Simulation summary

Sn5STe4 (No. 166) by r²SCAN => volume 30.6 Å³/atom
RuCo2Ni (No. 8), at 8 GPa by GGA-PBEsol => volume 10.8 Å³/atom
CH6N4O4 (No. 14), at 8 GPa by r²SCAN+D3(BJ) => volume 7.0 Å³/atom; vs experimental value: CH6N4O4 (P21/c) at ambient pressure: volume = 9.09 Å³/atom (296 K, diffraction)
Zr2Co2Sn (P4/mbm), -1.5% uniaxial strain along [001] by MACE-MPA-0 (machine-learned potential) => volume 16.8 Å³/atom
Mn4FePtNi4 (P4/m) by HISS (remark: doubtful: it relaxed to a cell whose proportions differ from the given one's by over 8%) => volume 13.6 Å³/atom
Fe7Al (No. 139), +2.4% biaxial strain in the (001) plane by GGA-PBEsol => volume 11.3 Å³/atom
YNiAl4Sn2 (No. 166) by HSE => volume 20.9 Å³/atom
CsLiOsO4 (I-4) by vdW-DF3-opt1 => volume 20.4 Å³/atom
SrAg2GeS3Se (P21) by HSE => volume 23.7 Å³/atom
Zn2SSe (R3m), at 4.5 GPa by PET-MAD-S 1.6 (machine-learned potential) => volume 19.9 Å³/atom
Mg2HgZnSe4 (No. 160) by PET-OMat-S (machine-learned potential) => volume 27.0 Å³/atom
Fe8Pt6CoPd (P-1), at 5 GPa by CHGNet 0.3.0 (machine-learned potential) => volume 13.0 Å³/atom
Cd3Zn2STe4 (No. 8) by Stillinger-Weber (force field) => volume 29.7 Å³/atom
Sc4AgGa2In (No. 166), at 16 GPa by r²SCAN => volume 17.4 Å³/atom
Pt2Zn4AlSi (No. 187) by PET-OMAD-S (machine-learned potential) => volume 15.1 Å³/atom
Ni3Co3Ga2 (No. 47), +1.2% biaxial strain in the (001) plane by GGA-PBEsol => volume 11.1 Å³/atom
mercurous fluoride (No. 139) by r²SCAN+D3(BJ) => volume 18.0 Å³/atom; vs experimental value: volume = 18.25 Å³/atom (diffraction)
tetragonal calcium titanate (No. 140), +1.5% uniaxial strain along [110] by r²SCAN+D3(BJ) => volume 11.2 Å³/atom; vs experimental value: unstrained CaTiO3 (I4/mcm): volume = 11.76 Å³/atom (298 K, diffraction)
Y5N3O3 (No. 25) by GGA-PBEsol => volume 19.7 Å³/atom
HgFeRh4Al2 (No. 123) by r²SCAN => volume 14.2 Å³/atom
Nb2Pt2GeSi (No. 26) by GGA-PBEsol => volume 15.4 Å³/atom
Cr3Ge (Pm-3n) by DFT-LDA => volume 11.4 Å³/atom
UOsGa5 (No. 123), +2% biaxial strain in the (100) plane by CHGNet 0.3.0 (machine-learned potential) => volume 18.6 Å³/atom
LuFeGe2 (No. 63), -4.5% biaxial strain in the (001) plane by GGA-PBEsol => volume 16.3 Å³/atom